Computed values

Formula, Space group, Theory, Atomic volume [Å³/atom], observed
tetragonal CdIn₂SnP₄, No. 111, r2SCAN+rVV10, 25.3, -
tetragonal Sc₅Sb₄Se, No. 87, DFT (r2SCAN), 24.4, -
tetragonal Pb₃MgSe₂S₂, No. 139, DFT (r2SCAN), 26.2, -
monoclinic BeGe₄O₉, No. 11, hybrid DFT (HSE06), 9.2, -
Fe4AlSi3, R-3m, DFT (r2SCAN), 10.4, -
orthorhombic W₃MoAl₄B₄, No. 38, DFT (r2SCAN), 11.5, -
trigonal BiTe₂, No. 164, rev-vdW-DF2, 33.7, -
LiIn2Al3S8, Imm2, r2SCAN+rVV10, 19.6, -
orthorhombic nickel(IV) oxide (NiO₂), No. 58, r2SCAN+U+rVV10, 8.8, -
orthorhombic KZnAl₂P₃, No. 40, DFT (r2SCAN), 22.2, -
triclinic La₄Bi₂O₉, No. 1, hybrid DFT (HSE06), 19.9, -
hexagonal Hf₂B₂Bi, No. 187, DFT (r2SCAN), 15.2, -
tetragonal iron monoaluminide (FeAl), No. 123, DFT (r2SCAN), 12.8, FeAl (Pm-3m): volume = 12.32 Å³/atom (diffraction)
orthorhombic SrCaAlSi₂, No. 62, DFT (PBEsol), 22.4, -
trigonal Rb₃KAu₄Zn₄, No. 164, DFT (r2SCAN), 31.2, -
Y2InB2, P-6m2, DFT (r2SCAN), 18.0, -
orthorhombic TaSe₅, No. 63, r2SCAN+rVV10, 24.8, -
monoclinic iron monoxide (FeO), No. 15, r2SCAN+U, 10.3, "FeO (R-3m): volume = 10.04 Å³/atom (12 K, diffraction)"
hexagonal common salt (NaCl), No. 194, DFT (r2SCAN), 22.1, "NaCl (Fm-3m): volume = 21.99 Å³/atom (293 K, diffraction)"
monoclinic gallium(III) arsenate (GaAsO₄), No. 14, DFT (r2SCAN), 9.5, "GaAsO4 (P3121): volume = 13.63 Å³/atom (293 K, diffraction)"
hexagonal La₃Cu₄ScO₈, No. 194, DFT (r2SCAN), 16.7, -
orthorhombic Hg₂GaTe₃I, No. 31, r2SCAN+rVV10, 34.6, -
orthorhombic ordered PdI₁.₅Br₀.₅, No. 20, DFT (r2SCAN), 32.8, -
HfPd2Ag3, P4/mmm, DFT (PBEsol), 16.6, -
hexagonal tungstia (WO₃), No. 173, r2SCAN+U, 14.9, WO3 (P21/c): volume = 13.22 Å³/atom (diffraction)
monoclinic SiPo₂, No. 14, DFT (r2SCAN), 36.6, -
CaV4O11, Cmcm, DFT (r2SCAN), 15.4, -
orthorhombic WMo₂S₆, No. 63, HSE06+D3, 16.7, -
1:2 ordered perovskite barium magnesium niobium oxide, -, DFT (r2SCAN), 13.7, volume = 13.64 Å³/atom (diffraction)
orthorhombic MgZnSi₂P₄, No. 17, r2SCAN+rVV10, 19.8, -
cubic Hf₂ZrN₄, No. 227, DFT (r2SCAN), 13.3, -
rhombohedral Ti₃Nb₃SbTe₁₃, No. 160, r2SCAN+rVV10, 23.9, -